Calculated properties

Within HSE06, as a correction to r²SCAN, a (010) slab of triclinic PbPr6O4(PO4)4 (P-1) (against: InP) (remark: about 1.6 eV less on a face of like energy; a learned potential puts a cut that couldn't be used 0.09 J/m² lower; 4f levels left out) is found to have an ionisation energy calculated with HSE06 of 8.47 eV. Within r2SCAN, a (100) slab of monoclinic Cr2Te4O11 (P21) is found to have a γ_surf of 0.74 J m-2. The (11-20) surface of Mg3Hf4Co4Cu3Sb7 (R3) (no spin) was studied in r2SCAN (remark: may be polar), where its γ_surf equals 1.48 J m-2. triclinic Bi4Ge5BO17F (P1) was studied in PBEsol, where its K0 equals 53 GPa. The (100) surface of SnGeSe4 (I-4) was studied in r²SCAN+rVV10, where its γ_surf equals 0.47 J m-2. Within r2SCAN, triclinic Ni17Rh2O20 (P-1) is found to have a modulus of elasticity in shear of 94 GPa and a modulus of elasticity of 244 GPa. Within r2SCAN, monoclinic MgTlAs (P21/m) is found to have a formation energy per atom of -0.43 eV atom⁻¹. trigonal ordered Ge0.75Si0.25 (P3m1) was studied in r²SCAN+rVV10, where its D_calc equals 4.68 g/cm3, its signed distance to the hull of all other phases (positive above) equals 25 meV/atom and its cohesive energy of the solid equals 4.23 eV atom⁻¹. Within r2SCAN, monoclinic CaTcSiO5 (C2/c) is found to have a formation energy per atom of -2.67 eV atom⁻¹. Li3VSe4 (I-42m) was studied in r²SCAN+rVV10, where its magnetic moment per atom equals 0.00 μ_B/atom. Within r2SCAN, a (201) slab of orthorhombic ThOs2P2 (Pnma) is found to have a γ_surf of 1.74 J m-2. Within r2SCAN, hexagonal Nd3Er4Pt3 (P63mc) is found to have an average volume per atom of 27.2 Å³/atom. triclinic Cu2CdSiS4 (P-1) was studied in r²SCAN+rVV10, where its formation energy per atom equals -0.54 eV atom⁻¹. NiAs-type cobalt monoantimonide (P63/mmc) was studied in r2SCAN, where its formation energy per atom equals -0.03 eV atom⁻¹. Experimentally, it has a formation enthalpy of -39.2 kJ/mol, or -0.203 eV per atom (at 298 K, by direct synthesis calorimetry). orthorhombic MgSc2HfTe6 (Fdd2) was studied in G0W0 with spin-orbit coupling, where its calculated Eg equals 0.78 eV. Within HSE06 with spin-orbit coupling, rhombohedral GaAlO3 (R-3) is found to have an Eg,dir − Eg (HSE06+SOC) of 0.13 eV and a decrease in the HSE06 bandgap on including SOC of 0.00 eV.